Simulation summary

With GGA-PBEsol, we obtain for monoclinic LuSbP (C2) an E<sub>f</sub> of -0.77 eV per atom. With MACE-MPA-0 (machine-learned potential), we obtain for monoclinic NaV<sub>2</sub>S<sub>4</sub> (P2/m) (remark: without LO-TO splitting) a highest optical phonon frequency at Γ of 331 1/cm. Calculations on rhombohedral In<sub>2</sub>GaAlSb<sub>4</sub> (R3m) with GGA-PBEsol (remark: without LO-TO splitting) yield a highest optical phonon frequency at Γ of 310 1/cm. With PW91, we obtain for CdBe4S5 (R3m) a directionally averaged hole effective mass (harmonic mean) of 0.731 m₀. Experiment gives unstrained NiO (Fm-3m) a volume of 9.12 Å³/atom (diffraction). Calculations on NiO (R-3m) (+3% biaxial strain in the (0001) plane) with PET-OMat-S (machine-learned potential) yield a mean atomic volume of 9.8 Å³ per atom. When Pd (Fm-3m) is measured, the volume is 14.71 Å³/atom (diffraction). With WC, we obtain for dhcp palladium (P6<sub>3</sub>/mmc) a mean atomic volume of 14.7 Å³ per atom. Calculations on tetragonal ordered Si<sub>0.75</sub>Sn<sub>0.25</sub> (P-4m2) with GGA-PBE yield a C<sub>33</sub> of 117.7 GPa, a C<sub>44</sub> of 56.25 GPa, a Poisson's ratio ν<sub>H</sub> in the Hill approximation of 0.226, a Vickers hardness predicted by an empirical model of 7.093 GPa, a longitudinal sound velocity v<sub>l</sub> (polycrystalline) of 6.129 km s⁻¹ and a shear sound speed (polycrystalline) of 3.647 km s⁻¹. Calculations on orthorhombic Al<sub>3</sub>PAs<sub>2</sub> (Imm2) with SCAN yield a calculated energy gap of 1.77 eV.